1. Sc2AuAlC in P4/mmm: r²SCAN states at the Fermi level per eV per atom of its element (Sc 3d) 0.79, states at the Fermi level per eV per atom of its element (Au 5d) 0.088, states at the Fermi level per eV per atom of its element (Al 3p) 0.20, states at the Fermi level per eV per atom of its element (C 2p) 0.16
2. orthorhombic Ag₂Se (disilver selenide) in Pnma, orthorhombic: HSE theoretical band gap 0.3 eV; vs experiment: Ag2Se (P212121): band gap = 0.2 eV (polycrystal)
3. BiCd2FeO6 in P21/c: r2SCAN+U energy of formation -1.3 eV/atom
4. orthorhombic C₁₇H₁₄O₃ in Cmc2₁, orthorhombic: r2SCAN+rVV10 volume 9 Å³/atom
5. orthorhombic ScTaB₃ in Cmcm, orthorhombic: r²SCAN bulk modulus 241 GPa
6. YAgMgTe3 in P21/m: r2SCAN+rVV10 elastic constant (C46) 0.3 GPa
7. rhombohedral CrSnTe₃ in R-3, rhombohedral: r2SCAN+rVV10 magnetisation 0.20 T, spin polarisation at Fermi level 17 %
8. triclinic C₄H₉Br₂NO₂Pb₂ in P-1, triclinic: r2SCAN+rVV10 elastic constant (C11) 25.5 GPa, elastic constant (C12) 11.8 GPa, elastic constant (C13) 12.3 GPa, elastic constant (C22) 28.1 GPa, elastic constant (C23) 14.0 GPa, elastic constant (C33) 28.4 GPa
9. tetragonal V₂Ir₃Zn in P4/mmm, tetragonal: r²SCAN volume 14 Å³/atom
10. orthorhombic SrCaPdPt in Amm2, orthorhombic: r²SCAN interband ε2 (0.5 eV) 40, interband ε2 (0.75 eV) 32, interband ε2 (1 eV) 27, interband ε2 (1.25 eV) 24, interband ε2 (1.5 eV) 18, interband ε2 (2 eV) 13
11. tetragonal Rb₄AsCl in I4₁/amd, tetragonal: r2SCAN+rVV10 volume 43 Å³/atom
12. orthorhombic HoNiAl₄ in Cmcm, orthorhombic: r²SCAN interband ε2 (0.5 eV) 55, interband ε2 (0.75 eV) 44, interband ε2 (1 eV) 33, interband ε2 (1.25 eV) 32, interband ε2 (1.5 eV) 31, interband ε2 (2 eV) 24
13. monoclinic KAlTe₂ in C2/c, monoclinic: HSE theoretical band gap 2.8 eV
14. tetragonal Fe₅CoRh₂ in I4/mmm, tetragonal: r²SCAN states at the Fermi level 0.21 per eV per atom
15. orthorhombic Na₂AmO₂(BO₃) in Cmcm, orthorhombic: r²SCAN nearest neighbours (B–O) 1.36 Å, nearest neighbours (Am–O) 1.88 Å, nearest neighbours (Na–O) 2.37 Å
16. orthorhombic Pd₃Au₄Bi in Immm, orthorhombic: r²SCAN permittivity at 633 nm (ε1) -6.7, permittivity at 633 nm (ε2) 15
17. Fr3CoF6 in P-1: r2SCAN+U electron density of states mass 23 m_e, effective density of conduction states at 300 K 2.7e+21 per cm³, distance to the next conduction band of its spin 0.17 eV, hole mass 21 m_e, hole density of states mass 12 m_e, effective density of valence states at 300 K 1e+21 per cm³
18. tetragonal SrNbO₂N (strontium niobium oxynitride) in I4cm, tetragonal: r²SCAN energy of formation -2.5 eV/atom
19. tetragonal BaRuGa₂Al in P4/mmm, tetragonal: r²SCAN reflectance (450 nm) 43 %, reflectance (550 nm) 45 %, reflectance (633 nm) 42 %, reflectance (650 nm) 42 %
20. monoclinic AlAsSe₄ in C2/c, monoclinic: r2SCAN+rVV10 hole mass (along b) 2.2 m_e, hole mass (at 18° from a) 2.3 m_e, hole mass (at 18° from the normal to the ab plane) 3.4 m_e
21. trigonal TlNiRhCl₆ in P312, trigonal: r2SCAN+U+rVV10 shifted to the HSE06 gap refractive index at 589 nm (across c) 2.10, refractive index at 589 nm (along c) 2.12
22. triclinic ordered GeSe₀.₂₅S₀.₇₅ in P-1, triclinic: HSE theoretical least direct gap 1.63 eV, theoretical band gap with spin-orbit coupling 1.62 eV
23. Rh2CrSn in P4/mmm: r²SCAN resistivity times mean free path along worst axis 16.4 ×10⁻¹⁶ Ω m²
24. PrNi2Bi2 in P4/nmm: r²SCAN states at the Fermi level per eV per atom of its element (Pr 5d) 0.48, states at the Fermi level per eV per atom of its element (Ni 3d) 0.48, states at the Fermi level per eV per atom of its element (Bi 6s) 0.027, states at the Fermi level per eV per atom of its element (Bi 6p) 0.26